Calculations on Al4SiC4 (P63mc) (+2.25% uniaxial strain along [11-20]) with r2SCAN+D3(BJ)-ATM (remark: without LO-TO splitting) yield a highest Γ-point phonon frequency of 924 cm-1. Calculations on ordered ZnSe$_{0.5}$Te$_{0.5}$ (P3m1) with Stillinger-Weber (force field) (remark: without LO-TO splitting) yield a highest Γ-point phonon frequency of 319 cm-1. Experimentally, Cl (Cmce) has a highest zone-centre phonon of 539 cm⁻¹ (Raman spectroscopy). Calculations on chlorine (P2$_{1}$/c) with rVV10 (remark: without LO-TO splitting) yield a highest Γ-point phonon frequency of 421 cm-1. Calculations on InHfF$_{5}$ (Imm2) with DFT-PBEsol (remark: doubtful: the cell may not be fully relaxed; without LO-TO splitting) yield a highest Γ-point phonon frequency of 590 cm-1. With PET-MAD-S 1.6 (machine-learned potential), we obtain for AuIn$_{3}$P$_{2}$Te$_{2}$ (P$\bar{4}$m2) (remark: without LO-TO splitting) a highest Γ-point phonon frequency of 301 cm-1. With DFT-PBEsol, we obtain for TaTiMo4 (P-3m1) (remark: without LO-TO splitting) a highest Γ-point phonon frequency of 299 cm-1. With PET-MAD-S 1.6 (machine-learned potential), we obtain for Zr$_{6}$AgIn (Pm$\bar{3}$) (remark: without LO-TO splitting) a highest Γ-point phonon frequency of 198 cm-1. Calculations on GaAlP2 (R-3m) (+1% biaxial strain in the (0001) plane) with DFT-r2SCAN (remark: without LO-TO splitting) yield a highest Γ-point phonon frequency of 464 cm-1. Calculations on Sc$_{3}$Se$_{2}$S (Immm) with DFT-r2SCAN (remark: without LO-TO splitting) yield a highest Γ-point phonon frequency of 365 cm-1. Calculations on ordered Si$_{0.5}$Sn$_{0.5}$O$_{2}$ (Cmmm) with DFT-r2SCAN (remark: without LO-TO splitting) yield a highest Γ-point phonon frequency of 858 cm-1. With DFT-PBEsol, we obtain for LaCuP$_{2}$ (I$\bar{4}$m2) (remark: without LO-TO splitting) a highest Γ-point phonon frequency of 427 cm-1. Calculations on In$_{5}$Sn (Cmmm) with DFT-PBEsol (remark: without LO-TO splitting) yield a highest Γ-point phonon frequency of 111 cm-1. Calculations on PbCd$_{2}$SSe$_{2}$ (P3m1) with DFT-PBEsol (remark: without LO-TO splitting) yield a highest Γ-point phonon frequency of 214 cm-1. Calculations on Ti$_{4}$InGeN$_{2}$ (P$\bar{6}$m2) with PET-OMat-S (machine-learned potential) (remark: without LO-TO splitting) yield a highest Γ-point phonon frequency of 574 cm-1. Calculations on Na4InI5 (Immm) with PET-MAD-S 1.6 (machine-learned potential) (remark: without LO-TO splitting) yield a highest Γ-point phonon frequency of 155 cm-1. Calculations on Ag$_{3}$ZrF$_{7}$ (Cm) with DFT-r2SCAN (remark: without LO-TO splitting) yield a highest Γ-point phonon frequency of 546 cm-1.